compound & space group & system & functional & remark & result & lab value \\
\hline
MnO3Cl & Cmc21 & at 4 GPa & rVV10 & - & volume 14.3 Å³/atom & - \\
SnSTe & I2$_{1}$2$_{1}$2$_{1}$ & - & r2SCAN & - & volume 35.2 Å³/atom & - \\
Al$_{2}$B$_{4}$As$_{3}$PSb$_{2}$ & Cm & - & AM05 & - & calculated band gap 0.47 eV & - \\
VFe$_{5}$Al$_{2}$ intermetallic & R$\bar{3}$m & - & r2SCAN & doubtful: the cell isn't fully relaxed & volume 11.6 Å³/atom & - \\
NbGeO4 & Cmmm & -1% biaxial strain in the (001) plane & PBEsol+DMFT & - & largest lasting moment of a d shell in the paramagnet 0.155 μB; largest instantaneous moment of a d shell 1.433 μB; mass enhancement of the quasiparticles 1.163 & - \\
Na$_{2}$BaSrB$_{2}$O$_{6}$ & Cm & -2% biaxial strain in the (100) plane & r2SCAN & - & volume 12.5 Å³/atom & - \\
MnRhPdGa intermetallic & F$\bar{4}$3m & - & PET-OMat-S (machine-learned potential) & without LO-TO splitting & top optical phonon 217 cm-1 & - \\
ScAl$_{3}$C$_{3}$ (scandium aluminum carbide) & P6$_{3}$/mmc & - & PBEsol & - & volume 11.5 Å³/atom & volume = 11.68 Å³/atom (diffraction) \\